Simulation summary

According to DFT (PBEsol), HfPtSi [F-43m, no. 216] (keeping the HfNiSi lattice) has a mean NN distance of 2.477 Å and an average distance from the Pt site to its 8 nearest neighbors of 2.477 Å.
According to DFT-LDA, YAl2 [Fd-3m] has an electronic density of states near the Fermi level (within about 0.2 eV) of 0.603 states/eV per atom.
At the PET-OMAD-S (machine-learned potential) level, hexagonal vanadium diboride (uniaxially strained by +0.75% along [11-20]) (remark: without LO-TO splitting) shows a highest phonon wavenumber at q = 0 (without LO–TO splitting) of 927 cm^-1.
At the vdW-DF-cx level, cubic cadmium selenide [F-43m, no. 216] (+1.6% (001) biaxial strain) shows a volume per atom of 28.8 Å³ per atom. Measurements on unstrained CdSe (P63mc) find a volume of 28.05 Å³/atom (diffraction).
At the DFT (PBEsol) level, TiP2 [P6/mmm] shows a minimum optical phonon frequency ω_min at the Γ point (imaginary modes negative) of -53.43 cm^-1.
According to PET-MAD-S 1.6 (machine-learned potential), Ge2SiC [P-4m2, no. 115] has a volume per atom of 16.4 Å³ per atom.
At the DFT (PBEsol) level, MoSi2-type OsAl2 shows a calculated bandgap of 0.28 eV.
At the PET-MAD-S 1.6 (machine-learned potential) level, GaB3P4 [P-43m, no. 215] shows a K_0 of 141 GPa.
According to DFT (PBE), Pd2In3 [P-3m1] has an electronic density of states near the Fermi level (within about 0.2 eV) of 0.310 states/eV per atom.
According to DFT-LDA, Rb6TeSe2 [Immm] has a volume per atom of 41.8 Å³ per atom.
According to DFT (PBE), AlTiC2 [R-3m, no. 166] has a ΔE_f of -0.12 eV/atom.
According to DFT (PBEsol), Pb2Si [Fm-3m, no. 225] has a volume per atom of 28.5 Å³ per atom.